Simulation summary

## PtFe₆Mn (space group Pmm2, no. 25), with the lattice vectors of MnFe₆Ni
DFT (PBEsol) results
N(E) within ~0.2 eV of E_F: 1.103 states/eV per atom
spin polarisation of the electronic states near the Fermi level: 8.86 %
largest atomic spin magnetic moment: 2.424 μB

## D022 vanadium trialuminide, (110) in-plane biaxial strain of +2%
MVS results
N(E) within ~0.2 eV of E_F: 0.240 states/eV per atom
average v_F: 2.215 10⁵ m/s

## Al₂SnZnMg (space group I4mm, no. 107)
hybrid DFT (HSE06) results
N(E) within ~0.2 eV of E_F: 0.313 states/eV per atom

## PdIrGe (space group P4/nmm, no. 129), (100) in-plane biaxial strain of +1%
DFT (LDA) results
N(E) within ~0.2 eV of E_F: 0.658 states/eV per atom

## aluminium
r2SCAN+D4 results
N(E) within ~0.2 eV of E_F: 0.346 states/eV per atom
average v_F: 15.38 10⁵ m/s

## Sn₃Ni₄Y₂Mg (space group P-4m2, no. 115)
r2SCAN+rVV10 results
N(E) within ~0.2 eV of E_F: 0.636 states/eV per atom

## SnGeSe₃ (space group P-31m, no. 162)
rev-vdW-DF2 results
N(E) within ~0.2 eV of E_F: 0.425 states/eV per atom
Voigt–Reuss–Hill shear modulus: 13.22 GPa
VRH Young's modulus: 34.68 GPa
C11: 68.68 GPa
C12: 27.85 GPa
C13: 16.82 GPa

## WTiS2Se2 (space group P3m1)
GFN1-xTB (tight binding) results
remark: doubtful: it relaxed to a cell whose proportions differ from the given one's by over 8%
N(E) within ~0.2 eV of E_F: 1.090 states/eV per atom

## Pt₃TcO₆ (space group Cmmm, no. 65), (010) in-plane biaxial strain of -3%
r2SCAN+SOC results
N(E) within ~0.2 eV of E_F: 0.447 states/eV per atom
ΔE vs. the undeformed cell: 24.15 meV per atom
avg. in-plane stress (+ = tension): -10.93 GPa

## Co₂Ag₂In₃Sb₃ (space group P3m1, no. 156), pressure: 8 GPa
DFT (r2SCAN) results
N(E) within ~0.2 eV of E_F: 0.442 states/eV per atom

## Cu₂Pd₃Mg (space group P-3m1, no. 164)
hybrid DFT (HSE06) results
N(E) within ~0.2 eV of E_F: 0.162 states/eV per atom

## Pt2Si3 (space group P63/mmc), +0.5% uniaxial strain along [11-20]
DFT (r2SCAN) results
N(E) within ~0.2 eV of E_F: 0.253 states/eV per atom
ΔE vs. the undeformed cell: 0.125 meV per atom
uniaxial stress (tension positive): 0.546 GPa

## Ga₈YSr (space group C2/m, no. 12)
DFT (r2SCAN) results
N(E) within ~0.2 eV of E_F: 0.267 states/eV per atom

## Pd₂Y (space group Fd-3m, no. 227)
DFT (LDA) results
N(E) within ~0.2 eV of E_F: 0.475 states/eV per atom

## Ti2RuRhCo2Al2 (space group P-4m2)
vdW-DF-cx results
N(E) within ~0.2 eV of E_F: 0.540 states/eV per atom
largest atomic spin magnetic moment: 0.000 μB

## AlB2-type CrB2 (space group P6/mmm), +2% biaxial strain in the (0001) plane, other dimensions held
DFT (PBEsol) results
N(E) within ~0.2 eV of E_F: 0.936 states/eV per atom
average v_F: 2.475 10⁵ m/s
spin polarisation of the electronic states near the Fermi level: 60.25 %
largest atomic spin magnetic moment: 0.663 μB
ΔE vs. the undeformed cell: 13.63 meV per atom
avg. in-plane stress (+ = tension): 14.08 GPa
expt.: unstrained CrB2 (hexagonal C32 (AlB2-type), P6/mmm): ordered moment 0.5 μB (single crystal, for Cr, neutron scattering)